{"compound": "ZrZn2Ga", "space_group": "I4/mmm", "method": "OFR2", "average volume per atom [Å3/atom]": 16.6}
{"compound": "La4SnPb3O4", "space_group": "I4mm", "method": "DFT-r2SCAN", "maximum phonon frequency at Γ (simulation cell) [cm⁻¹]": 498.6, "enthalpy of mixing ΔH_mix from the P4/nmm end members LaSnO and LaPbO [meV atom⁻¹]": 1.888}
{"compound": "SbNO", "space_group": "Cc", "system": "+1% biaxial strain in the (001) plane", "method": "DFT-HSE06", "lowest q = 0 optical phonon frequency ν_opt (minus sign if imaginary) [cm⁻¹]": 123.6}
{"compound": "β-gallium nitride", "system": "+2.25% uniaxial strain along [111]", "method": "DFT-PBEsol", "lowest q = 0 optical phonon frequency ν_opt (minus sign if imaginary) [cm⁻¹]": 513.1, "directionally averaged lattice thermal conductivity κ_L at 300 K [W/m-K]": 185.7, "300 K lattice thermal conductivity (LTC) transverse to the c axis [W/m-K]": 189.2, "κ_L along the c axis at 300 K [W/m-K]": 178.7, "mean κ_lat of the monoisotopic crystal at T = 300 K [W/m-K]": 256.4, "experimental value": "GaN (P63mc): thermal conductivity = 2 W/(cm K) (single crystal, 1e+18 carriers per cm³, in the basal plane, 298 K, n-type, laser flash); unstrained GaN (P63mc): thermal conductivity = 200 W/(m K) (along c); unstrained GaN (phase not stated): thermal conductivity = 2.1 W/(cm K), or 210 W/(m K) (298 K, high-quality single crystal)"}
{"compound": "selenium dioxide", "space_group": "Pmc21", "system": "+3% uniaxial strain along [010]", "method": "HSE06+D3", "cell length a [Å]": 5.065, "unit cell dimension b [Å]": 4.636, "lattice constant c [Å]": 7.675, "ρ [g/cm^3]": 4.090, "mean distance to the closest neighbouring atom [Å]": 1.675, "shortest O nearest-neighbour distance [Å]": 1.616, "experimental value": "unstrained SeO2 (selenolite, tetragonal, P42/mbc): density = 4.161 g/cm³ (299 K, X-ray diffraction)"}
{"compound": "FeIr7", "space_group": "Fm-3m", "system": "at 10 GPa", "method": "DFT-r2SCAN", "remark": "not the ground state; doubtful", "electronic DOS in a window of about ±0.2 eV centered on the Fermi energy [states/eV per atom]": 0.690}
{"compound": "InAl3Sb4", "space_group": "P-43m", "system": "at 1 GPa", "method": "DFT-HSE06", "theoretical minimum vertical band gap [eV]": 1.508}
{"compound": "TiFePt2", "space_group": "Fmmm", "method": "PBEsol+SOC", "net spin moment [μB per atom]": 0.61}
{"compound": "Ta2NbCN2", "space_group": "Imm2", "method": "N12", "electronic DOS in a window of about ±0.4 eV centered on the Fermi energy [states/eV per atom]": 0.242}
{"compound": "Ba2CrNbSO5", "space_group": "I4mm", "method": "DFT-PBEsol", "remark": "not the ground state", "theoretical band gap [eV]": 0.67}
{"compound": "tungsten trisulfide", "space_group": "Pmma", "method": "DFT-r2SCAN", "average volume per atom [Å3/atom]": 29.9}
{"compound": "GeMoTe3", "space_group": "R-3", "method": "r2SCAN+rVV10", "ρ [g/cm^3]": 6.273, "mean distance to the closest neighbouring atom [Å]": 2.605, "cell length a [Å]": 6.988, "lattice constant c [Å]": 20.71, "mean Mo-site bond distance (CN = 6) [Å]": 2.845}
{"compound": "Pt5AgSi", "space_group": "P4/mmm", "method": "r2SCAN+SOC", "electronic DOS in a window of about ±0.2 eV centered on the Fermi energy [states/eV per atom]": 0.678}
{"compound": "Li2SrCaSb2", "space_group": "P-3m1", "method": "PET-MAD-S 1.6 (machine-learned potential)", "remark": "without LO-TO splitting", "maximum zone-center phonon frequency (no LO-TO splitting) [cm⁻¹]": 375}
{"compound": "BaAg2SiSe4", "space_group": "I222", "method": "DFT-HSE06", "ρ [g/cm^3]": 5.441, "mean distance to the closest neighbouring atom [Å]": 2.505, "cell length a [Å]": 7.009, "unit cell dimension b [Å]": 7.276, "lattice constant c [Å]": 8.343, "Ag–neighbour distance averaged over the 2 closest atoms [Å]": 2.612, "experimental value": "BaAg2SiSe4 (tetragonal, I-42m): density = 5.631 g/cm³ (calculated from X-ray cell)"}
{"compound": "Cu2HgSnSe2Te2", "space_group": "Fmm2", "system": "-0.5% uniaxial strain along [010]", "method": "r2SCAN+SOC", "theoretical band gap [eV]": 0.00}
{"compound": "Sb2S2Se", "space_group": "R-3m", "method": "DSH", "theoretical band gap [eV]": 0.94, "experimental value": "Sb2S2Se (alloy, Pnma): band gap = 1.42 eV (film, optical transmission)"}
{"compound": "Mg3Zn2Te5", "space_group": "I-4m2", "system": "on the lattice of Cd3Zn2Te5", "method": "DFT-HSE06", "theoretical band gap [eV]": 2.48}
{"compound": "InAl3B2Sb6", "space_group": "P3m1", "method": "PET-OMat-S (machine-learned potential)", "formation energy [eV atom⁻¹]": 0.22}
{"compound": "ZrNbAl4", "space_group": "F-43m", "system": "-0.5% biaxial strain in the (001) plane", "method": "PBEsol+DMFT", "largest paramagnetic-state d-shell local moment at long times [μB]": 0.100, "largest instantaneous d-electron local moment [μB]": 1.743, "mass enhancement m*/m": 1.043}
{"compound": "GeSb2S4", "space_group": "R-3m", "system": "-3% biaxial strain in the (0001) plane, other dimensions held", "method": "r2SCAN+rVV10", "mean distance to the closest neighbouring atom [Å]": 2.635, "shortest Ge nearest-neighbour distance [Å]": 2.655, "longest center-to-vertex distance in the Ge coordination polyhedron [Å]": 2.655}
{"compound": "GaAl3N2As2", "space_group": "Cmm2", "method": "HSE12", "average volume per atom [Å3/atom]": 15.7}
{"compound": "Ge4SF6", "space_group": "R3", "method": "r2SCAN+D3(BJ)", "reciprocal of the direction-averaged inverse hole effective mass [mₑ]": 1.289}
{"compound": "ZrScFePd", "space_group": "I4/mmm", "method": "DFT-r2SCAN", "average volume per atom [Å3/atom]": 17.1}